Calculations on B<sub>2</sub>FeNi (Amm2) with PET-OMat-S (machine-learned potential) yield a formation energy per atom of -0.30 eV/atom.

With HSE06@PBE, we obtain for ordered MoSe<sub>0.5</sub>Te<sub>1.5</sub> (P3m1) (ordered P3m1 structure with 20% unlike-atom pairs) a calculated VBM–CBM gap of 0.99 eV.

Calculations on Ti3Rh5 (Pbam) (+2.25% shear strain between [100] and [001]) with r2SCAN yield an average DOS within approximately ±0.4 eV of the Fermi level of 0.484 states/eV per atom, an elastic strain energy of 2.333 meV atom⁻¹ and a σ<sub>shear</sub> of 2.302 GPa.

With SevenNet-0 (machine-learned potential), we obtain for AlAsGaSb (P3m1) (remark: without LO-TO splitting) a highest-frequency Γ mode without LO–TO splitting of 276 cm^-1.

With HSE06+D3(BJ), we obtain for wurtzite CdTe (remark: doubtful: differences from other cells or methods may come from unequal k-meshes, smearings or other settings) a calculated VBM–CBM gap of 1.59 eV. In the lab, CdTe (P63mc) shows a band gap of 1.47 eV (film, UV-Vis absorption).

With PBE, we obtain for AlGa<sub>2</sub>O<sub>6</sub>Sc (R3) (uniaxially strained by -0.5% along [11-20]) an average volume per atom of 10.2 A^3/atom.

Calculations on AsB<sub>6</sub>N<sub>5</sub> (P-62m) with GFN1-xTB (tight binding) yield a bulk modulus B of 129 GPa.

With PBEsol, we obtain for C<sub>2</sub>SiZr (R3m) a lowest zone-centre optic mode frequency (negative when imaginary) of 128.5 cm^-1.

Calculations on B<sub>2</sub>FeMo<sub>2</sub> (P4/mbm) with PBE yield a magnetic moment per atom of 0.37 μ_B/atom.

Calculations on As<sub>2</sub>Cu<sub>3</sub>K<sub>3</sub> (R-3m) ((0001) biaxial strain, ε = +3%) with LDA yield an elastic strain energy of 6.422 meV atom⁻¹ and a half-trace of the in-plane stress tensor (compression negative) of 1.427 GPa.

Calculations on HfO<sub>8</sub>Si<sub>3</sub> (C2) with SevenNet-l3i5 (machine-learned potential) yield an average volume per atom of 18.4 A^3/atom.

With PET-OMat-S (machine-learned potential), we obtain for Li<sub>2</sub>O<sub>6</sub>SbTa (R3) (remark: without LO-TO splitting) a highest-frequency Γ mode without LO–TO splitting of 831 cm^-1.